Simulation summary

We ran rigid-ion Morse (force field) on cubic SrTiO3 in Pm-3m (-1.5% uniaxial strain along [001], other dimensions held) (remark: without LO-TO splitting) and found that its highest optical phonon frequency at Γ is 718 cm⁻¹. Experiment gives unstrained SrTiO3 (cubic perovskite, Pm-3m) a highest zone-centre phonon of 546.1 cm⁻¹ (single crystal, 300 K, FTIR reflectivity).

When Al2B4N3Sb3 in Amm2 is calculated with HSEsol, the calculated E_gap is 0.00 eV.

We ran PET-OMAD-S (machine-learned potential) on Pt3PdGeSi3 in No. 6 and found that its G_VRH is 61.23 GPa and its E_VRH is 164.3 GPa.

When Ba2ZrSnO6 in P4/mmm (-3% uniaxial strain along [001], other dimensions held) is calculated with PET-OMat-S (machine-learned potential), the total energy per atom referenced to zero strain is 12.66 meV per atom and the σ (uniaxial, tension positive) is -9.524 GPa.